Simulation summary

Within PBE+U, La3Mn5HfO14 (space group P321) is found to have an atomic volume of 14 Å³/atom.
LiBiS2 (space group R-3m) was studied in r2SCAN, where its atomic volume equals 21 Å³/atom.
BAlNAs (space group Pmc21) was studied in MACE-MPA-0 (machine-learned potential) (remark: without LO-TO splitting), where its highest-frequency Γ mode without LO–TO splitting equals 695 cm^-1.
Within LDA, PbHgSeTe (space group R3m) (remark: doubtful: it includes the strain energy of another functional's geometry) is found to have a ΔEf of -0.2 eV atom⁻¹.
Within PBEsol, a two-dimensional (2D) nanosheet of Cr4S3OBr4 is found to have a largest single-site spin moment (m_max) of 2.776 μB.
Within PBE, SnGe (space group P63mc) is found to have a theoretical density of 5.327 g/cm^3, a mean NN distance of 2.682 Å, a lattice parameter along the a axis of 4.379 Å, a lattice constant c of 7.185 Å and a smallest separation between any tin atom and another atom of 2.682 Å.
Within PBE+U, Ti2N2O (space group Imm2) (in the Ge2N2O lattice) is found to have a directionally averaged hole effective mass (harmonic mean) of 2.232 mₑ.
CoMn (space group Pm-3m) was studied in MACE-MPA-0 (machine-learned potential), where its ΔEf equals -0.1 eV atom⁻¹.
Within PBEsol, HfZr2O6 (space group Immm) is found to have an atomic volume of 11 Å³/atom.
ZrGeSi2O8 (space group Pm) was studied in rigid-ion Morse (force field), where its frequency of the lowest Γ-point optical mode (negative values denote imaginary frequencies) equals -161.4 cm^-1.
Ba4Ti3O10 (space group Cmce) was studied in r2SCAN, where its lattice parameter along the a axis equals 5.675 Å, its b-axis lattice constant equals 5.680 Å, its lattice constant c equals 29.30 Å, its theoretical density equals 5.999 g/cm^3, its mean NN distance equals 2.145 Å and its d_min(Ba–first shell) equals 2.738 Å.
Experimentally, AlN (F-43m) has a highest zone-centre phonon of 646 cm⁻¹ (film, infrared spectroscopic ellipsometry). AlN (uniaxial strain ε = +2% along [0001]) was studied in PBE+D2 (remark: without LO-TO splitting), where its highest-frequency Γ mode without LO–TO splitting equals 703 cm^-1.
Within r2SCAN, KNbS3 (space group R3m) is found to have a c44 of 1.76 GPa.
As measured, unstrained K3NaSe2O8 (P-3m1) has a = 5.906, c = 7.552 Å (diffraction). Within r2SCAN, trigonal K3NaSe2O8 (uniaxial strain ε = -3% along [1-100]) is found to have a lattice parameter along the a axis of 5.725 Å, a lattice constant c of 7.507 Å, a theoretical density of 3.256 g/cm^3, a mean NN distance of 1.909 Å, a d_min(Na–first shell) of 2.288 Å and a maximum first-shell Na–neighbour separation r_max of 2.367 Å.
LiLaHfZrO6 (space group I-4) was studied in PBE (remark: doubtful), where its electron effective mass m* equals 1.10 mₑ.
Within PBE+D3(BJ), Al6C3As2 (space group R-3m) (remark: doubtful: it includes the strain energy of another functional's geometry) is found to have a ΔEf of 0.0 eV atom⁻¹.
L10 PdMn (space group P4/mmm) was studied in PBE (remark: not the ground state), where its D(E) averaged from about 0.2 eV below to about 0.2 eV above EF equals 0.448 states/eV per atom, its Fermi-surface average of vF equals 6.159 10⁵ m/s, its spin polarization ratio near the Fermi energy equals -38.71 %, its Voigt–Reuss–Hill shear modulus equals 50.76 GPa, its Hill-averaged Young's modulus equals 135.2 GPa and its c11 equals 188.8 GPa.
HfZrSn2S8 (space group C2/m) was studied in MACE-MPA-0+D3(BJ) (machine-learned potential), where its frequency of the lowest Γ-point optical mode (negative values denote imaginary frequencies) equals 43.53 cm^-1.
ZrCo6Ge3Si3 (space group P-6m2) (+2.4% biaxial strain in the (0001) plane) was studied in PBEsol, where its atomic volume equals 13 Å³/atom.
BaCaCu2Se4 (space group P4/mmm) was studied in PBEsol (remark: doubtful: it includes the strain energy of another functional's geometry), where its ΔEf equals -0.9 eV atom⁻¹.
CdZnTe2 (space group P3m1) was studied in r2SCAN, where its atomic volume equals 32 Å³/atom.
Co2ZnNb2O8 (space group C2/c) was studied in r2SCAN, where its net spin moment equals 0.0 μ_B/atom.
Pb3SSe2 (space group Immm) (under biaxial strain of -1.2% in the (001) plane) was studied in PBE, where its lattice parameter along the a axis equals 4.292 Å, its b-axis lattice constant equals 6.082 Å, its lattice constant c equals 13.16 Å, its theoretical density equals 7.846 g/cm^3, its mean NN distance equals 3.026 Å and its d_min(S–first shell) equals 3.009 Å.
Within PBE+D3(BJ), SnGeS4 (space group P2/m) (shear strain of +2.25% between the [010] and [001] directions) (remark: doubtful) is found to have a directionally averaged hole effective mass (harmonic mean) of 1.144 mₑ.